At the vdW-DF-C09 level, PdGeS4 (P2/m) (at 4 GPa) (remark: without LO-TO splitting) shows a top zone-centre optical mode of 357 1/cm.
At the PET-MAD-S 1.6 (machine-learned potential) level, AgAl2SrZn (Imm2) (remark: without LO-TO splitting) shows a top zone-centre optical mode of 301 1/cm.
According to GFN1-xTB (tight binding), Al2In2NP3 (Pmm2) (uniaxial strain ∥ [010]: +3%, transverse dimensions constant) (remark: without LO-TO splitting) has a top zone-centre optical mode of 413 1/cm.
At the LDA level, Cu4Si (I4/m) (uniaxially strained by +2.25% along [001]) (remark: without LO-TO splitting) shows a top zone-centre optical mode of 313 1/cm.
According to GGA-PBEsol, lanthanum copper oxyselenide (P4/nmm) (remark: without LO-TO splitting) has a top zone-centre optical mode of 437 1/cm.
According to GGA-PBEsol, Cd2HgMg2S5 (Imm2) (remark: without LO-TO splitting) has a top zone-centre optical mode of 353 1/cm.
At the r²SCAN level, PdCo8 (I4/mmm) (remark: without LO-TO splitting) shows a top zone-centre optical mode of 273 1/cm.
At the SevenNet-l3i5 (machine-learned potential) level, Ag3LaNi2 (P6/mmm) (remark: without LO-TO splitting) shows a top zone-centre optical mode of 239 1/cm.
At the PET-MAD-S 1.6 (machine-learned potential) level, Ag4Al3 (Immm) (remark: without LO-TO splitting) shows a top zone-centre optical mode of 268 1/cm.
According to PET-OMAD-S (machine-learned potential), B4V3 (Immm) (remark: without LO-TO splitting) has a top zone-centre optical mode of 892 1/cm.
At the r²SCAN level, magnesium sulfide (P6_3mc) (remark: without LO-TO splitting) shows a top zone-centre optical mode of 421 1/cm. In experiments on MgS (Fm-3m), the highest zone-centre phonon is 240 cm⁻¹ (infrared spectroscopy).
At the r²SCAN level, Cl6Li2RbY (R-3) (4 GPa) (remark: without LO-TO splitting) shows a top zone-centre optical mode of 359 1/cm.